DFT results

Compound  Space group  System  measured  Method  Remark  Result
InAg2Ca3  P4/mmm  -  -  HISS  -  bulk modulus B 34 GPa
Cd3ZnS3Te  P3m1  at 4 GPa  -  PBEsol  -  mean atomic volume 23.8 Å³/atom
LiSb3O4Br2  Amm2  -  -  PBEsol  without LO-TO splitting  ω_max(Γ) 537 1/cm
ZnO (zinc oxide)  R3m  -1% biaxial strain in the (10-10) plane  unstrained ZnO (hexagonal): band gap 3.3 eV (4 K, direct)  PBEsol  -  calculated band-gap energy 0.62 eV
ScKSe2  P3m1  -  -  DD-RSH-CAM  -  calculated lowest direct band-gap energy E_dir 3.308 eV
Cu2BaO2  I4_1/amd  +1% uniaxial strain along [001]  unstrained Cu2BaO2 (I41/amd): volume 16.48 Å³/atom (diffraction)  optB88-vdW  -  mean atomic volume 16.7 Å³/atom
V4PbC2As  P-6m2  -  -  r2SCAN-L  -  mean atomic volume 13.1 Å³/atom
Mn5Zr4Y  P4/mmm  -  -  PBEsol+DMFT  -  calculated band-gap energy 0.00 eV
K2MgZrSe3S  C2/m  C2/m order with 44% unlike pairs  -  HSE06  -  formation energy -1.50 eV atom⁻¹
Li2SiTe3  Imm2  -  -  r²SCAN  -  formation energy -0.63 eV atom⁻¹
AgNCO  Cmcm  at 8 GPa  AgNCO (Cmcm) at ambient pressure: optical gap 4.0 eV (optical)  r2SCAN+rVV10  -  calculated band-gap energy 1.68 eV
Li3CuBr6  R3  -  -  r²SCAN  -  calculated band-gap energy 0.27 eV
MgNa2C2O6  R-3  -  -  PBEsol  doubtful  directionally averaged hole effective mass (harmonic mean) 6.436 m_0
WSTe  F-43m  -  -  PBEsol  -  bulk modulus B 68 GPa
Fe2Si (diiron silicide)  P-3m1  -  -  TASK  -  magnetization M 1.30 μB/atom
CoAg2Sr2O2Se2  I4/mmm  -  -  PET-OMat-S (machine-learned potential)  -  elastic constant C44 30.73 GPa; ν_VRH 0.288; longitudinal wave speed c_L in a polycrystal 4.177 km s⁻¹; transverse wave speed c_T in a polycrystalline solid 2.278 km s⁻¹; elastic-constant Debye temperature T_D 284.5 K
NaSrHfNbO6  F-43m  +2% biaxial strain in the (001) plane  -  r²SCAN  -  volumetric mass density 5.869 g/cm3; nearest-neighbor distance averaged over all atoms 2.172 Å; d_min(Sr–first shell) 2.868 Å; longest center-to-vertex distance in the Sr coordination polyhedron 2.908 Å; lattice strain perpendicular to the (001) planes -0.795 %
Ag5Te2Cl  C2/m  -  -  r²SCAN  -  electron band mass 0.38 m_0
Al6Ir3Co3Ta4  Fmm2  Fmm2 order with 75% unlike pairs  -  r²SCAN  -  mean atomic volume 14.6 Å³/atom
AlTlAgLiS4  I-4  -  -  mBJ  -  electron band mass 0.51 m_0
La4Pt3Au  Pmm2  -  -  PET-OMat-S (machine-learned potential)  -  modulus of rigidity (Hill average) 17.38 GPa; Young's modulus (Voigt–Reuss–Hill average) 48.50 GPa; ν_VRH 0.395; longitudinal wave speed c_L in a polycrystal 3.072 km s⁻¹; transverse wave speed c_T in a polycrystalline solid 1.279 km s⁻¹; elastic-constant Debye temperature T_D 145.2 K
PbMn4Sc4Si3  I4mm  no spin  -  HSE06  -  mean density of states in a window of roughly ±0.4 eV centred on E_F 0.492 states/eV per atom; energy difference ΔE with respect to the ferromagnetically initialised state 2044 meV per Mn atom
MnCo7  Fm-3m  -  -  PBEsol+DMFT  -  maximum dynamically screened moment of a d shell in the paramagnetic state 2.189 Bohr magnetons; maximum short-time (τ = 0) d-shell moment 2.820 Bohr magnetons
Rb2GeBr3Cl2I  P1  Cm order with 40% unlike pairs  -  r²SCAN  -  calculated band-gap energy 0.77 eV
Ni2Co3Si5  P4/mmm  -  -  mBEEF  -  magnetization M 0.25 μB/atom
TaSr2NO3  Immm  +3% biaxial strain in the (001) plane, other dimensions held  -  r²SCAN  doubtful: two programs disagree under PBEsol  strain energy 27.35 meV/atom
Sn6GeSi5  P3m1  +0.75% biaxial strain in the (11-20) plane  -  r²SCAN  -  mean atomic volume 27.7 Å³/atom
ZnSiO3 (zinc metasilicate)  Pnma  -  -  PBEsol+U  -  directionally averaged hole effective mass (harmonic mean) 2.020 m_0
MgS  R3m  -  -  HISS  -  calculated lowest direct band-gap energy E_dir 5.134 eV; directionally averaged hole effective mass (harmonic mean) 0.739 m_0
hexagonal tungsten trioxide  P6/mmm  +2% biaxial strain in the (11-20) plane, other dimensions held  -  PBEsol  doubtful  directionally averaged hole effective mass (harmonic mean) 1.948 m_0
CoPd3  P6_3/mmc  +0.75% biaxial strain in the (0001) plane  -  PBEsol  -  lattice constant a 5.423 Å; unit-cell parameter c 4.352 Å; volumetric mass density 11.33 g/cm3; nearest-neighbor distance averaged over all atoms 2.660 Å; d_min(Pd–first shell) 2.659 Å; longest center-to-vertex distance in the Pd coordination polyhedron 2.764 Å
ZnScInO4  R3m  +2% biaxial strain in the (0001) plane  -  LDA  -  calculated band-gap energy 1.65 eV